Ru10SiGe (C2/m) by LAK → calculated band-gap energy 0.00 eV
intermetallic CaScLi2Ga2 (P-3m1, #164), +4.5% (0001) biaxial strain by r2SCAN meta-GGA → lattice parameter along the a axis 4.735 Å, cell parameter along the c axis 6.847 Å, theoretical density 2.977 g cm⁻³, avg. NN distance rNN 2.893 Å, shortest center-to-vertex distance in the Li coordination polyhedron 2.737 Å, distance from Li to its farthest first-shell neighbor 3.372 Å
BeSeTe4Zn4 (Imm2, #44) by DFT (PBEsol) (remark: without LO-TO splitting) → ω_max(Γ) 467 1/cm
V6PtNi (Pm-3) by r²SCAN+SOC → DOS near EF (about ±0.2 eV) 1.286 states/eV per atom
MgCdHg2Te4 (magnesium cadmium mercury telluride) (I-42m, #121) by r2SCAN meta-GGA → theoretical density 6.219 g cm⁻³, avg. NN distance rNN 2.816 Å, lattice parameter along the a axis 6.553 Å, cell parameter along the c axis 13.04 Å, average distance from the Te site to its 4 nearest neighbors 2.833 Å
intermetallic SrZnGa (P63/mmc, #194) by HSE06 hybrid DFT (remark: doubtful: it relaxed to a cell whose proportions differ from the given one's by over 8%) → lowest Γ-point phonon frequency excluding acoustic modes (imaginary reported as negative) 44.79 1/cm
Zn3N2 (P63/mmc) by HSE06 hybrid DFT → calculated smallest valence-to-conduction band gap at the same k-point 0.571 eV; vs measured: Zn3N2 (Ia-3): optical gap 1.28 eV (film, optical transmission)
AsPSiZn (I212121, #24) by r2SCAN meta-GGA → ΔHf -0.33 eV/atom
LuMn2Ge2 (Fmmm) by HSE06 hybrid DFT → magnetic moment per atom 1.58 μB/atom
C2SiTi2V (P3m1, #156) by r2SCAN meta-GGA → ΔHf -0.85 eV/atom
C2SiZr (P63mc, #186) by vdW-DF2 (remark: without LO-TO splitting) → ω_max(Γ) 742 1/cm
HfTaNbIr (F-43m) by r2SCAN meta-GGA → lowest Γ-point phonon frequency excluding acoustic modes (imaginary reported as negative) 142.0 1/cm
intermetallic Ta2PtCu3 (R-3m, #166) by PET-MAD-S 1.6 (machine-learned potential) → arithmetic mean of the Voigt and Reuss shear moduli 89.58 GPa, aggregate Young's modulus Y (VRH) 234.8 GPa, C11 327.7 GPa, C12 172.2 GPa, C13 133.3 GPa, C33 325.7 GPa
intermetallic NiCu4 (C2/m, #12) by TM (remark: doubtful: the cell isn't fully relaxed) → V/N 11.1 Å3/atom
intermetallic Lu2PtAg (P4/mmm, #123) by PET-OMat-S (machine-learned potential) → lowest Γ-point phonon frequency excluding acoustic modes (imaginary reported as negative) 68.58 1/cm
Ca4NPSe (Cmcm, #63) by DFT (PBEsol) → harmonic mean of the directional hole effective masses 0.323 m0, arithmetic mean of the Voigt and Reuss shear moduli 41.71 GPa, aggregate Young's modulus Y (VRH) 101.6 GPa, highest Γ-point phonon frequency of the simulation cell 527.5 1/cm, ν_VRH 0.217, longitudinal sound velocity vl (polycrystalline) 6.162 km s⁻¹